Sr2ZrTiO6 (space group Pm); r2SCAN meta-GGA; atomic volume 18 A^3/atom
Nb, under biaxial strain of +2% in the (001) plane; SevenNet-0 (machine-learned potential); atomic volume 18 A^3/atom; vs lab value: unstrained Nb (Im-3m): volume = 18.56 Å³/atom (diffraction)
Mn2Fe3 (space group Fmmm), at 6 GPa; HSE12s (remark: doubtful); atomic volume 14 A^3/atom
GeSi3 (space group R-3), -0.5% [0001] uniaxial strain; PET-OMAD-S (machine-learned potential); atomic volume 19 A^3/atom
B2 NiMn; AM05; atomic volume 12 A^3/atom; vs lab value: volume = 13.23 Å³/atom (diffraction)
BaRh2GaAs (space group I4mm); r2SCAN meta-GGA; atomic volume 21 A^3/atom
HfZrPtSe6 (space group P3m1); rVV10; atomic volume 25 A^3/atom
MgIn3Ga2O8 (space group Imm2); GGA-PBEsol; atomic volume 12 A^3/atom
RhNi3Al4 (space group Im-3m); PET-OMat-S (machine-learned potential); atomic volume 13 A^3/atom
Ni3In2Au (space group P6/mmm); GGA-PBEsol; atomic volume 16 A^3/atom
Ba2MgS2BrCl (space group I4mm); r²SCAN+D3(BJ); atomic volume 28 A^3/atom
Cd2HgZn3Te6 (space group P3m1); MACE-MPA-0 (machine-learned potential); atomic volume 33 A^3/atom
Mo2Ag2Cu (space group I4mm), +2.4% [001] uniaxial strain; MACE-MPA-0 (machine-learned potential); atomic volume 16 A^3/atom
Nb3C2 (space group P-3m1); r2SCAN meta-GGA; atomic volume 13 A^3/atom
YNi4Sn (space group Cmmm); HSE06 hybrid DFT; atomic volume 15 A^3/atom
LaPdAl (space group P-6m2); HSE06 hybrid DFT; atomic volume 24 A^3/atom
HfSH2 (space group R-3m); optB88-vdW; atomic volume 12 A^3/atom
VAu5 (space group P2/m); HSE06 hybrid DFT; atomic volume 17 A^3/atom
Sc2ZrO (space group Cmmm); r2SCAN meta-GGA; atomic volume 18 A^3/atom
In3NbO4 (space group Imm2); WC; atomic volume 19 A^3/atom
CaMg2Bi2 (space group P-3m1); GGA-PBEsol; atomic volume 29 A^3/atom; vs lab value: volume = 29.57 Å³/atom (173 K, diffraction)
ZrTi2O (space group Cmmm); rMS-RPBEl; atomic volume 15 A^3/atom
AlN, -2% [0001] uniaxial strain; MEAM (force field); atomic volume 10 A^3/atom; vs lab value: unstrained AlN (P63mc): volume = 10.43 Å³/atom (diffraction)
Pb4S3Te (space group C2/m); DFT-LDA; atomic volume 26 A^3/atom
Mg6La4LiAg (space group Fmm2); HSEsol; atomic volume 27 A^3/atom
Li2ZrO3 (space group Cmmm); optB86b-vdW; atomic volume 11 A^3/atom
HgCd3Se2Te2 (space group Cmm2); PET-OMAD-S (machine-learned potential); atomic volume 31 A^3/atom
Hg3ZnSTe3 (space group R3m); PET-OMAD-S (machine-learned potential); atomic volume 30 A^3/atom
Ti2ZrC3 (space group Immm); DFT-LDA; atomic volume 11 A^3/atom
HfTi2In (space group Pmmm); GGA-PBEsol; atomic volume 19 A^3/atom
Ge2TeS2Se (space group Cm); PET-OMAD-S+D3(BJ) (machine-learned potential) (remark: doubtful: it relaxed to a cell whose proportions differ from the given one's by over 8%); atomic volume 26 A^3/atom
NaLiTa2S4 (space group P-3m1); r2SCAN meta-GGA; atomic volume 17 A^3/atom